First-principles data

CoZrGe in Pnma, (010) facet, film thickness 3.9 Å; HSE; ionisation energy 4.41 eV
Cu$_4$Au$_2$Pt$_3$ in C2/m, (100) facet, film thickness 8.0 Å; HSE; work function 4.75 eV
NiCdCs$_2$F$_6$ in Fm$\bar{3}$m, Zn$_{\mathrm{Cd}}$ center, 1 in every 4 substituted; GGA-PBEsol (remark: not the ground state); total spin magnetic moment of the cell 8 μB; highest spin moment of any atom 1.671 μB
Al$_4$TaHf in F$\bar{4}$3m, neutral Al$_{\mathrm{Ta}}$ center, supercell size: 24 atoms, reference: pure elements; r²SCAN; ΔE$_f$ 1.48 eV
AlGa$_3$B$_4$N$_8$ in Cm, neutral V$_{\mathrm{Ga}}$ center (site 1 of 2), periodic cell with 32 atoms; rVV10 (remark: doubtful: the moment doesn't fit the electron count, so bands are partly filled on this k-mesh); total spin magnetic moment of the cell 2.506 μB; highest spin moment of any atom 0.398 μB
Cr3Si-type V$_3$Ge, Sn$_{\mathrm{V}}$ center, 1 in every 24 substituted; HSE; mean density of states in a window of roughly ±0.4 eV centred on E$_F$ 0.542 states/eV per atom
Ni$_3$Ir in P4/mmm; GGA-PBEsol; lowest zone-center optical phonon frequency (negative if imaginary) 129.9 cm-1
Pd5HgSe in P4/mmm, Te substituting for Se, 1 in 4; PET-OMAD-S (machine-learned potential); substitutional energy 0.11 eV
Ir3Co in P-6m2, (11-20) surface, 4.0 Å film; optB88-vdW; mean density of states in a window of roughly ±0.2 eV centred on E$_F$ 1.932 states/eV per atom; spin polarisation of the electronic states near the Fermi level -12.55 %; highest spin moment of any atom 1.755 μB
Al$_3$CoRhIr in P4mm, (110) facet, film thickness 4.2 Å; GGA-PBEsol; spin polarisation of the electronic states near the Fermi level -37.75 %; highest spin moment of any atom 0.827 μB
AgPt$_8$ in I4/mmm, neutral B$_{\mathrm{i}}$ center, periodic cell with 27 atoms; r²SCAN; mean density of states in a window of roughly ±0.4 eV centred on E$_F$ 0.986 states/eV per atom
Ba4SeSTe2 in Pmm2; r²SCAN; bulk modulus B$_0$ 35 GPa
yttrium orthoscandate (YScO$_3$) in Pnma, (001) facet, film thickness 10.8 Å; HSE12 (remark: doubtful: it includes the strain energy of another functional's geometry); surface energy σ 1.51 J/m²
AlGa$_3$Zn$_4$Ca$_2$ in P$\bar{4}$m2, Li$_{\mathrm{Zn}}$ center (site 2 of 3), 1 in every 16 substituted; GGA-PBEsol; substitutional energy 0.19 eV
V$_3$P in I$\bar{4}$, (110) facet, film thickness 13.1 Å; GGA-PBEsol; mean density of states in a window of roughly ±0.2 eV centred on E$_F$ 0.966 states/eV per atom
Hf$_3$S$_3$Se$_2$Te in Cm, 2D form, 2-layer; DFT-LDA (remark: doubtful: the gap is so narrow that the bands may be crossed or inverted); computed minimum direct energy gap 0.218 eV
ScVO4 in P2/c; PET-OMat-S (machine-learned potential) (remark: without LO-TO splitting); ω$_{max}$(Γ) 798 cm-1 [experiment: ScVO4 (I41/a): highest zone-centre phonon 826.1 cm⁻¹ (powder, Raman)]
Zn$_6$IrCa$_2$ in P$\bar{3}$m1, (0001) facet, film thickness 11.9 Å; r²SCAN; mean nearest-neighbour (NN) spacing 2.670 Å; film thickness (nucleus to nucleus) 10.02 Å; minimum nearest-neighbour distance 2.530 Å
CrNbTe$_5$ in P2$_1$/m; TM; total magnetic moment per atom 0.41 μB per atom
Sn$_2$TiWS$_8$ in C2/m, neutral S$_{\mathrm{i}}$ center, periodic cell with 24 atoms; r²SCAN (remark: doubtful: the cell's symmetry or starting geometry may have kept it from a lower structure); maximum host-atom displacement Δr$_{max}$ 0.482 Å
Bi$_2$CoHf$_4$ in C2/c, Ir$_{\mathrm{Co}}$ center, 1 in every 4 substituted; r2SCAN+rVV10 (remark: doubtful: it includes the strain energy of another functional's geometry); substitutional energy -1.36 eV
bismuth sesquioxide (Bi$_2$O$_3$) in Pbcn, (010) facet, film thickness 7.8 Å; r2SCAN+D4; ionisation energy 5.08 eV
BiSn$_3$Sc$_2$ in I4$_1$/amd; GGA-PBEsol (remark: doubtful: it relaxed to a cell whose proportions differ from the given one's by over 8%); mean density of states in a window of roughly ±0.4 eV centred on E$_F$ 0.487 states/eV per atom
BaRuIrGe2 in I-4m2; r²SCAN; mean density of states in a window of roughly ±0.2 eV centred on E$_F$ 0.385 states/eV per atom
alpha-stannous selenide; r2SCAN+rVV10; volume per atom 27.3 Å3/atom [experiment: SnSe (Fm-3m): volume 27.27 Å³/atom (diffraction)]
VSn3S4Te4 in P3m1, As substituting for S (site 4 of 4), 1 in 12; HSE06+D3(BJ) (remark: doubtful); substitutional energy 1.64 eV
LaRh2Zn5 in Immm; r2SCAN+SOC; mean density of states in a window of roughly ±0.4 eV centred on E$_F$ 0.446 states/eV per atom
TiNb$_2$Hf$_2$C$_5$ in R3m, Ta$_{\mathrm{Ti}}$ center, 1 in every 4 substituted; r²SCAN; mean density of states in a window of roughly ±0.4 eV centred on E$_F$ 0.272 states/eV per atom
ScAsTe in P4/nmm, (100) facet, film thickness 5.8 Å; GGA-PBEsol; computed bandgap 0.00 eV
Ag$_5$Ba$_3$, thin (110)-oriented layer, ≈9 Å thick, Ba → La substitution at the outermost Ba sites; mTASK; work function 2.20 eV
Ru$_{12}$Sc$_2$P$_7$ in P$\bar{6}$, neutral V$_{\mathrm{Sc}}$ center (15-fold site), supercell size: 42 atoms, reference: pure elements; GGA-PBEsol; ΔE$_f$ 4.93 eV
Zn$_2$Hg$_2$CdTe$_5$ in C2, (100) facet, film thickness 5.0 Å; HSE; ionisation energy 5.57 eV